First-principles data

[r2SCAN] Ti₃Al₂O [No. 213]: cell volume per atom = 14 Å^3/atom
[rev-vdW-DF2] TiTe3 [P21/m]: ρ = 6.65 g/cc, energy relative to competing phases = 26 meV atom⁻¹, total DOS at the Fermi energy = 0.39 per eV per atom
[r2SCAN+rVV10] K₂SnP₂ [No. 72]: shear elastic modulus = 10 GPa, Young's modulus (Y) = 25 GPa
[r2SCAN] V₄W₃Mo₄ [No. 12]: net magnetization = 0.0 Bohr magnetons per atom
[PBE0] Mg2CdSe3 [Cc]: heat of formation = -1.2 eV per atom
[r2SCAN+rVV10] scheelite-type rubidium perrhenate, point defect V(O)⁰, O-rich: ΔEf = 4.2 eV
[r2SCAN] L12 MnPd₃ [No. 221], elements: metals: minimum site-exchange energy of two unlike atoms = 0.32 eV
[HSE06] YWN2 [P-1]: computed smallest direct gap = 0.76 eV
[r2SCAN+rVV10] CdAlSbSe [R3m], (01-18) surface: surface energy γ = 0.6 J/m^2
[r2SCAN+rVV10] cubic SrSnO3 [Pm-3m]: cell volume per atom = 13 Å^3/atom [experiment: SrSnO3 (Pnma): volume = 13.07 Å³/atom (diffraction)]
[r2SCAN] Ta4V9 [R-3m], (10-17) surface: surface energy γ = 2.8 J/m^2
[HSE06] AgHg₂GaSe₄ [No. 121]: computed smallest direct gap = 0.59 eV